Calculated properties

NbTaPr2O8 (C2) by r2SCAN, quasi-harmonic to first order → mean linear thermal expansion coefficient at 300 K from r2SCAN 13.5 ppm/°C, mean linear CTE (300–1000 K, r2SCAN) 14.5 ppm/°C, mode-averaged Grüneisen parameter at 300 K calculated with the r²SCAN functional 2.01, (∂P/∂T)_V at 300 K (r2SCAN) 4.70 MPa/K
Co2ZnO4 (R3m) by r2SCAN, quasi-harmonic to first order → mean linear thermal expansion coefficient at 300 K from r2SCAN 5.9 ppm/°C, mean linear CTE (300–1000 K, r2SCAN) 7.7 ppm/°C, mode-averaged Grüneisen parameter at 300 K calculated with the r²SCAN functional 1.14, (∂P/∂T)_V at 300 K (r2SCAN) 3.65 MPa/K
CaO2 (C2/c) by r2SCAN, quasi-harmonic to first order → mean linear thermal expansion coefficient at 300 K from r2SCAN 12.2 ppm/°C, mean linear CTE (300–1000 K, r2SCAN) 13.8 ppm/°C, mode-averaged Grüneisen parameter at 300 K calculated with the r²SCAN functional 1.34, (∂P/∂T)_V at 300 K (r2SCAN) 3.50 MPa/K
Mn2NiBe (P4/nmm) by r2SCAN, quasi-harmonic to first order → mean linear thermal expansion coefficient at 300 K from r2SCAN 12.4 ppm/°C, mean linear CTE (300–1000 K, r2SCAN) 13.0 ppm/°C, mode-averaged Grüneisen parameter at 300 K calculated with the r²SCAN functional 1.10, (∂P/∂T)_V at 300 K (r2SCAN) 3.50 MPa/K
ordered Mg0.5Hg0.5O (R-3m) by r2SCAN, quasi-harmonic to first order → mean linear thermal expansion coefficient at 300 K from r2SCAN 10.9 ppm/°C, mean linear CTE (300–1000 K, r2SCAN) 12.6 ppm/°C, mode-averaged Grüneisen parameter at 300 K calculated with the r²SCAN functional 1.24, (∂P/∂T)_V at 300 K (r2SCAN) 3.05 MPa/K
Sc2GeO5 (C2/c) by r2SCAN, quasi-harmonic to first order → mean linear thermal expansion coefficient at 300 K from r2SCAN 4.1 ppm/°C, mean linear CTE (300–1000 K, r2SCAN) 5.5 ppm/°C, mode-averaged Grüneisen parameter at 300 K calculated with the r²SCAN functional 0.77, (∂P/∂T)_V at 300 K (r2SCAN) 1.84 MPa/K
Mg2BaSi2O7 (Cmcm) by r2SCAN, quasi-harmonic to first order → mean linear thermal expansion coefficient at 300 K from r2SCAN -0.3 ppm/°C, mode-averaged Grüneisen parameter at 300 K calculated with the r²SCAN functional -0.03, (∂P/∂T)_V at 300 K (r2SCAN) -0.06 MPa/K, axial thermal expansivity along a at T = 300 K from r²SCAN 6.4 ppm/°C, α_b (300 K, r2SCAN) -30.4 ppm/°C, coefficient of linear thermal expansion parallel to c at 300 K from DFT with the r2SCAN functional 23.2 ppm/°C
Ca3B2O6 (Pnnm) by r2SCAN, quasi-harmonic to first order → mean linear thermal expansion coefficient at 300 K from r2SCAN 8.4 ppm/°C, mean linear CTE (300–1000 K, r2SCAN) 9.8 ppm/°C, mode-averaged Grüneisen parameter at 300 K calculated with the r²SCAN functional 1.10, (∂P/∂T)_V at 300 K (r2SCAN) 2.46 MPa/K
2H-AlCuO2 (P63/mmc) by r2SCAN, quasi-harmonic to first order → mean linear thermal expansion coefficient at 300 K from r2SCAN 6.5 ppm/°C, mean linear CTE (300–1000 K, r2SCAN) 8.4 ppm/°C, mode-averaged Grüneisen parameter at 300 K calculated with the r²SCAN functional 1.16, (∂P/∂T)_V at 300 K (r2SCAN) 3.41 MPa/K; vs experimental value: AlCuO2 (delafossite, R-3m): linear thermal expansion coefficient 11.2 10⁻⁶/K (along a, 298 to 1273 K)
Ga2RuLi4 (R-3m) by r2SCAN, quasi-harmonic to first order → mean linear thermal expansion coefficient at 300 K from r2SCAN 29.2 ppm/°C, mode-averaged Grüneisen parameter at 300 K calculated with the r²SCAN functional 1.04, (∂P/∂T)_V at 300 K (r2SCAN) 2.58 MPa/K
skutterudite Fe4EuP12 by r2SCAN, quasi-harmonic to first order → mean linear thermal expansion coefficient at 300 K from r2SCAN 7.4 ppm/°C, mean linear CTE (300–1000 K, r2SCAN) 8.4 ppm/°C, mode-averaged Grüneisen parameter at 300 K calculated with the r²SCAN functional 1.34, (∂P/∂T)_V at 300 K (r2SCAN) 3.37 MPa/K
CoLaTeO6 (P6322) by r2SCAN, quasi-harmonic to first order → mean linear thermal expansion coefficient at 300 K from r2SCAN 4.1 ppm/°C, mean linear CTE (300–1000 K, r2SCAN) 5.3 ppm/°C, mode-averaged Grüneisen parameter at 300 K calculated with the r²SCAN functional 0.79, (∂P/∂T)_V at 300 K (r2SCAN) 1.83 MPa/K
spinel CdAl2S4 (Fd-3m) by r2SCAN, quasi-harmonic to first order → mean linear thermal expansion coefficient at 300 K from r2SCAN 8.3 ppm/°C, mean linear CTE (300–1000 K, r2SCAN) 9.3 ppm/°C, mode-averaged Grüneisen parameter at 300 K calculated with the r²SCAN functional 1.17, (∂P/∂T)_V at 300 K (r2SCAN) 2.17 MPa/K
Cu3Mg2SbO6 (R-3c) by r2SCAN, quasi-harmonic to first order → mean linear thermal expansion coefficient at 300 K from r2SCAN 7.0 ppm/°C, mean linear CTE (300–1000 K, r2SCAN) 8.7 ppm/°C, mode-averaged Grüneisen parameter at 300 K calculated with the r²SCAN functional 0.92, (∂P/∂T)_V at 300 K (r2SCAN) 2.45 MPa/K
Be2GeO4 (I-42d) by r2SCAN, quasi-harmonic to first order → mean linear thermal expansion coefficient at 300 K from r2SCAN 4.1 ppm/°C, mean linear CTE (300–1000 K, r2SCAN) 6.6 ppm/°C, mode-averaged Grüneisen parameter at 300 K calculated with the r²SCAN functional 0.77, (∂P/∂T)_V at 300 K (r2SCAN) 2.19 MPa/K
Al2SiO5 (Pnnm) by r2SCAN, quasi-harmonic to first order → mean linear thermal expansion coefficient at 300 K from r2SCAN 6.0 ppm/°C, mean linear CTE (300–1000 K, r2SCAN) 7.8 ppm/°C, mode-averaged Grüneisen parameter at 300 K calculated with the r²SCAN functional 1.14, (∂P/∂T)_V at 300 K (r2SCAN) 2.70 MPa/K, axial thermal expansivity along a at T = 300 K from r²SCAN 10.9 ppm/°C, α_b (300 K, r2SCAN) 6.8 ppm/°C; vs experimental value: linear thermal expansion coefficient 6.2 10⁻⁶/K (andalusite, 293 to 1273 K), Grüneisen parameter 1.283 (andalusite, 298 K), linear thermal expansion coefficient 8.5 10⁻⁶/K (300 to 1273 K, powder XRD)